Simulation summary

DFT (PBEsol) run on GaN6Sc4Y (Cmmm) finished: lowest optical phonon at the zone centre (negative if imaginary) = -139.0 cm⁻¹
GFN1-xTB (tight binding) run on GeSi3 (R3m), (0001)-plane biaxial strain: +1.5% finished: calculated band gap = 0.3 eV
DFT (LDA) run on AgAu2Sn (Pmm2) finished: volume = 18 Å³ per atom
DFT (r2SCAN) run on Cu2KSe4Ta (Ama2), (010)-plane biaxial strain: +2% finished: lattice constant a = 7.902 Å, lattice constant b = 18.83 Å, lattice constant c = 5.791 Å, density = 5.110 g/cm³, mean distance to the nearest neighbour = 2.555 Å, shortest distance from K to its first shell of neighbours = 3.440 Å [expt.: Cu2KSe4Ta (Ama2): a = 7.662, b = 18.829, c = 5.66 Å (diffraction, on the paper's own axes)]
DFT (PBE) run on CaMoO6Sr2 (Fm-3m), at p = 1.5 GPa finished: calculated band gap = 2.1 eV [expt.: CaMoO6Sr2 (P21/c) at ambient pressure: band gap = 2.7 eV (powder, diffuse reflectance)]
DFT (r2SCAN) run on CuSe (cupric selenide) (F-43m) finished: density of states within about 0.2 eV of the Fermi level = 0.795 states/eV per atom, mean Fermi velocity = 5.353 10⁵ m/s
DFT (r2SCAN) run on InGa5P5Sb (P3m1) (remark: doubtful: it includes the strain energy of another functional's geometry) finished: energy of formation = -0.4 eV per atom
DFT (PBE) run on MgZnO2 (P3m1), +0.8% biaxial strain in the (0001) plane finished: lowest optical phonon at the zone centre (negative if imaginary) = 134.7 cm⁻¹, mean electronic relative permittivity = 3.786
WC run on alpha-Zr (P63/mmc) finished: density of states within about 0.2 eV of the Fermi level = 1.028 states/eV per atom
MACE-MPA-0 (machine-learned potential) run on CoGeRuSi (Pmn21) finished: bulk modulus = 164 GPa
DFT (PBEsol) run on Al2PAs (R3m) finished: hole mass (harmonic mean over directions) = 0.278 m_e, shear modulus (Hill average) = 42.49 GPa, Young's modulus (Hill average) = 108.1 GPa, elastic constant C11 = 144.2 GPa, elastic constant C12 = 51.21 GPa
MACE-MPA-0+D3(BJ) (machine-learned potential) run on orthorhombic Sb2Se3 (Pnma), -0.75% biaxial strain in the (100) plane finished: volume = 27 Å³ per atom [expt.: unstrained Sb2Se3 (Pnma): volume = 26.92 Å³/atom (diffraction)]
TASK run on TiWO5 (I4mm), on the lattice of SnWO5 (remark: doubtful) finished: mean electron mass = 0.47 electron masses
GFN1-xTB (tight binding) run on Ge4Si3Sn (P-4m2), uniaxially strained by -0.8% along [001] (remark: without LO-TO splitting) finished: top optical phonon = 345 cm⁻¹
AM05 run on Ga2Ir2Zn (I4/mmm) finished: density of states within about 0.2 eV of the Fermi level = 0.508 states/eV per atom
DFT (PBEsol) run on BaHf2O6Sr (P4/mmm), (001)-plane biaxial strain: +1.5% (remark: doubtful) finished: energy relative to the unstrained cell = 7.278 meV/atom